| compound | space group | case | method | remark | result | expt. |
|---|---|---|---|---|---|---|
| Ga3ZnRh4La2 | #115 | - | DFT (PBEsol) | - | density of states within about 0.4 eV of the Fermi level 0.494 states/eV per atom | - |
| Ga2IrTi5 | #139 | - | HSE12s+SOC | - | density of states within about 0.4 eV of the Fermi level 0.544 states/eV per atom | - |
| MnCo6P4 | P-6m2 | - | hybrid DFT (HSE06) | - | density of states within about 0.4 eV of the Fermi level 0.209 states/eV per atom; spin polarisation near the Fermi level 42.23 %; largest spin moment on one atom 4.210 μB | - |
| NbTa2VC4 | #160 | - | DFT (PBEsol) | - | density of states within about 0.4 eV of the Fermi level 0.393 states/eV per atom | - |
| HfTi4C2N3 | C2/m | neutral N vacancy (next to 2 Hf and 4 Ti), 30-atom cell | DFT (PBEsol) | - | density of states within about 0.4 eV of the Fermi level 0.320 states/eV per atom | - |
| Zn3CaGe2 | #12 | - | hybrid DFT (HSE06) | - | density of states within about 0.4 eV of the Fermi level 0.173 states/eV per atom | - |
| MnPt4PdAs | P4/mmm | neutral Pt-on-Pd antisite, 28-atom cell | r²SCAN+rVV10 | - | density of states within about 0.4 eV of the Fermi level 0.383 states/eV per atom; spin polarisation near the Fermi level 22.98 %; net spin moment of the cell 18.61 μB; largest spin moment on one atom 4.255 μB | - |
| SnRe3S4Te4 | #160 | As substitutional on S (As_S) (next to 3 Re), 1 in every 16 substituted | vdW-DF2 | - | density of states within about 0.4 eV of the Fermi level 0.438 states/eV per atom | - |
| Nb4Zr3N7 | #8 | - | vdW-DF-cx | - | density of states within about 0.4 eV of the Fermi level 0.301 states/eV per atom | - |
| PtRhScMg | #216 | - | v2-sregTM | doubtful | density of states within about 0.4 eV of the Fermi level 0.397 states/eV per atom | - |
| Sn3Te2S2 | #2 | Se substitutional on Te (Se_Te), 1 in every 10 substituted | hybrid DFT (HSE06) | - | density of states within about 0.4 eV of the Fermi level 0.303 states/eV per atom | - |
| Ca2PtPd3Al4 | P-4m2 | - | hybrid DFT (HSE06) | - | density of states within about 0.4 eV of the Fermi level 0.388 states/eV per atom | - |
| Ti2Te3 | #148 | neutral Te-on-Ti antisite (Te_Ti) (7-fold site), 30 atoms per supercell | WC | - | density of states within about 0.4 eV of the Fermi level 0.825 states/eV per atom | - |
| In3ZnAg3 | #194 | - | HISS | - | density of states within about 0.4 eV of the Fermi level 0.292 states/eV per atom | - |
| AlInZrHf | #99 | Sn substitutional on In (Sn_In), 1 in every 8 substituted | r²SCAN+rVV10 | - | density of states within about 0.4 eV of the Fermi level 0.596 states/eV per atom | - |
| Al4Ga2N5P | #156 | neutral missing Al atom (V_Al) (site 3 of 4), 36 atoms per supercell | BLYP | - | density of states within about 0.4 eV of the Fermi level 0.163 states/eV per atom | - |
| Al2RhRu | #225 | neutral Al-on-Rh antisite (Al_Rh), 32 atoms per supercell | hybrid DFT (HSE06) | doubtful | density of states within about 0.4 eV of the Fermi level 0.169 states/eV per atom | - |
| Ir3Cu | C2/m | neutral Ir vacancy (next to 4 Cu and 8 Ir), 36-atom cell | DFT (r2SCAN) | - | density of states within about 0.4 eV of the Fermi level 0.926 states/eV per atom | - |
| PtSeTe | P-3m1 | neutral Pt vacancy (next to 3 Se and 3 Te), 36-atom cell | DFT (LDA) | - | density of states within about 0.4 eV of the Fermi level 0.382 states/eV per atom | - |
| IrTi2WO8 | #35 | neutral missing Ti atom (V_Ti) (site 2 of 2), 24 atoms per supercell | DFT (r2SCAN) | - | density of states within about 0.4 eV of the Fermi level 0.347 states/eV per atom | - |
| L12 Ir3Nb | - | - | WC | - | density of states within about 0.4 eV of the Fermi level 0.451 states/eV per atom | - |
| BaSrMgZnN | Pmmm | - | BEEF-vdW | - | density of states within about 0.4 eV of the Fermi level 0.682 states/eV per atom | - |
| MoNbTa3S10 | #8 | P substitutional on S (P_S) (site 7 of 10), 1 in every 30 substituted | optB88-vdW | doubtful: the average over energy may be far from the value at the Fermi level itself, and can even change the other way | density of states within about 0.4 eV of the Fermi level 0.548 states/eV per atom | - |
| Al4Pd4Ca3 | #121 | - | DFT (LDA) | - | density of states within about 0.4 eV of the Fermi level 0.474 states/eV per atom | - |
| In3Rh2Hf3 | #157 | - | hybrid DFT (HSE06) | - | density of states within about 0.4 eV of the Fermi level 0.341 states/eV per atom | - |
| Ta8GeS15 | R3m | - | r²SCAN+rVV10 | - | density of states within about 0.4 eV of the Fermi level 0.476 states/eV per atom | - |
| Pt4SnSe10 | #164 | Bi substitutional on Sn (Bi_Sn), 1 in every 4 substituted | rVV10 | - | density of states within about 0.4 eV of the Fermi level 0.260 states/eV per atom | - |
| Al7Zn2 | #162 | - | rev-vdW-DF2 | doubtful | density of states within about 0.4 eV of the Fermi level 0.334 states/eV per atom | - |
| PtNi | #10 | - | v2-sregTM | - | density of states within about 0.4 eV of the Fermi level 1.165 states/eV per atom; spin polarisation near the Fermi level -45.32 %; largest spin moment on one atom 0.828 μB | Ni0.5Pt0.5 (alloy, Fm-3m): ordered moment 0.28 μB (for Ni, magnetic diffuse neutron scattering) |
| Ge7Si2C3 | Cm | neutral C vacancy (site 2 of 3), 36-atom cell | DFT (r2SCAN) | - | density of states within about 0.4 eV of the Fermi level 0.152 states/eV per atom | - |
| Tc2P3 | #12 | neutral missing Tc atom (V_Tc) (6-fold site), 30 atoms per supercell | DFT (PBEsol) | - | density of states within about 0.4 eV of the Fermi level 0.367 states/eV per atom | - |
| Co2Ir2ZrHfSc2 | #115 | - | AM05 | - | density of states within about 0.4 eV of the Fermi level 0.748 states/eV per atom | - |